First-principles data

At the DFT-HSE06 level, alpha-BiB3O6 [C2] shows a theoretical bandgap energy of 5.3 eV. In the lab, it shows a band gap of 4.55 eV (single crystal).
According to DFT-HSE06, InK2O [P-3m1] has a theoretical bandgap energy of 0.0 eV.
According to r²SCAN+rVV10, SnBaS3 [Pnma] has a theoretical bandgap energy of 1.2 eV.
According to DFT-HSE06, rock-salt strontium oxide [Fm-3m] has a theoretical bandgap energy of 4.8 eV. In experiments on SrO (Fm-3m), the band gap is 6.0 eV.